DFT results

Sc2O3 [R-3], (11-20) slab, thickness t = 10.7 Å by DFT (PBEsol) → theoretical lowest direct band-gap energy E_dir 3.731 eV [measured: bulk Sc2O3 (Ia-3): band gap 6.0 eV (approximate)]
YIn2GaN4 [Cm], (010) slab, thickness t = 8.9 Å by HSE06@PBE → theoretical lowest direct band-gap energy E_dir 1.569 eV
zinc-blende GaN [F-43m], (110) slab, thickness t = 7.9 Å by HSE06@PBE → theoretical lowest direct band-gap energy E_dir 2.804 eV [measured: bulk GaN (cubic, F-43m): band gap 3.23 eV (300 K)]
cubic ZrOS, (001) slab, thickness t = 11.4 Å by revPBE → theoretical lowest direct band-gap energy E_dir 1.997 eV
low cristobalite (SiO2), (100) slab, thickness t = 7.6 Å by HSE06@PBE → theoretical lowest direct band-gap energy E_dir 7.368 eV [measured: bulk SiO2 (P42/mnm): optical gap 8.75 eV (single crystal, 290 K, optical absorption threshold)]
CdCl2 [R-3m], free-standing 2D crystal, 2L by LDA (VWN) → theoretical lowest direct band-gap energy E_dir 3.447 eV [measured: bulk CdCl2 (R-3m): band gap 6.4 eV (single crystal, near-normal-incidence reflectance)]
ordered In0.5Al0.5Sb [R3m], (11-20) slab, thickness t = 4.5 Å by DFT (PBE) → theoretical lowest direct band-gap energy E_dir 1.368 eV
InAlO3 [R3c], (11-20) slab, thickness t = 10.3 Å by DFT (PBEsol) → theoretical lowest direct band-gap energy E_dir 1.829 eV
Sb4Se3Te3 [P-1], (110) surface, 7.0 Å film by DFT (PBE) → theoretical lowest direct band-gap energy E_dir 0.709 eV
theta-Al2O3 [C2/m], (001) surface, 10.9 Å film by HSE06 hybrid DFT → theoretical lowest direct band-gap energy E_dir 4.485 eV [measured: bulk Al2O3 (α, R-3c): band gap 8.8 eV (300 K)]
Cs4CdAsP [R3m], (11-20) slab, thickness t = 9.3 Å by HSE06@PBE → theoretical lowest direct band-gap energy E_dir 0.940 eV
ScZnAlO4 [R3m] by r2SCAN meta-GGA → theoretical lowest direct band-gap energy E_dir 3.831 eV
CsI3 [Pnma], (001) slab, thickness t = 10.1 Å by r²SCAN+rVV10 → theoretical lowest direct band-gap energy E_dir 2.162 eV [measured: bulk CsI3 (Pnma): band gap 1.79 eV (single crystal)]
Rb4PdPtC4 [C2/m] by DFT (PBEsol) → theoretical lowest direct band-gap energy E_dir 1.282 eV
Si3H, free-standing 2D crystal, Br-terminated in place of the outermost H by r2SCAN meta-GGA → theoretical lowest direct band-gap energy E_dir 1.786 eV
Pb3SSe2 [Immm] by HSE06@PBE → theoretical lowest direct band-gap energy E_dir 0.771 eV
InGaO3 [R-3], (0001) slab, thickness t = 4.7 Å by PBE+D3 → theoretical lowest direct band-gap energy E_dir 1.387 eV [measured: bulk InGaO3 (β-Ga2O3 type, C2/m): band gap 3.3 eV (approximate)]
Y2O3 [Pccn], (010) slab, thickness t = 12.1 Å by PBE0@PBE → theoretical lowest direct band-gap energy E_dir 4.679 eV [measured: bulk Y2O3 (Ia-3): band gap 5.6 eV (approximate value)]
In2Te5 [Cmc21], sheet, 1 layer by HSE06@PBE → theoretical lowest direct band-gap energy E_dir 1.861 eV
Cd2HgTe3 [I-4m2], (100) slab, thickness t = 7.1 Å by HSE06@PBE → theoretical lowest direct band-gap energy E_dir 1.762 eV
AgHF2 [R-3m] by HSE06 hybrid DFT → theoretical lowest direct band-gap energy E_dir 3.714 eV
r-BN [R3m], free-standing 2D crystal, 3L by MS2 → theoretical lowest direct band-gap energy E_dir 4.902 eV [measured: BN (hexagonal (h-BN), P63/mmc): smallest direct gap 6.45 eV (film, doped, 300 K, photocurrent excitation spectroscopy)]
WMoSTe3 [C2/m], free-standing 2D crystal, 2L by r2SCAN meta-GGA → theoretical lowest direct band-gap energy E_dir 1.119 eV
rutile ZnF2 by HSE06@PBE → theoretical lowest direct band-gap energy E_dir 6.118 eV [measured: band gap 7.0 eV]
AgLiS [Cmcm], (100) surface, 9.0 Å film by PBE0@PBE → theoretical lowest direct band-gap energy E_dir 3.711 eV
ordered WSe1.5Te0.5 [C2/m] by PBE+D3(BJ) → theoretical lowest direct band-gap energy E_dir 1.127 eV
Mo3Se5Te [Cm], free-standing 2D crystal, 1L by r2SCAN meta-GGA → theoretical lowest direct band-gap energy E_dir 1.499 eV
ordered Ga0.6Al0.4As [Imm2], (100) slab, thickness t = 4.1 Å by HSE06@PBE → theoretical lowest direct band-gap energy E_dir 2.380 eV [measured: Ga0.6Al0.4As (alloy, F-43m): band gap 1.92 eV (film, 296 K, band-edge photoluminescence peak energy, composition by AES)]
alpha-PbO2-type GeO2 by HSE06@PBE → theoretical lowest direct band-gap energy E_dir 3.191 eV [measured: GeO2 (rutile, P42/mnm): band gap 4.68 eV]
NaBiF4 [R-3m], (11-20) slab, thickness t = 4.1 Å by PBE0@PBE → theoretical lowest direct band-gap energy E_dir 6.717 eV
ordered Si0.5Ge0.25Sn0.25 [R3m], (11-20) slab, 8.3 Å layer with hydrogen surface passivation by MS2 → theoretical lowest direct band-gap energy E_dir 1.562 eV
orthorhombic GeSe, free-standing 2D crystal, 3L by LDA (VWN) → theoretical lowest direct band-gap energy E_dir 0.851 eV [measured: GeSe (Pnma): smallest direct gap 1.52 eV (nanostructure, 4 layers, diffuse reflectance)]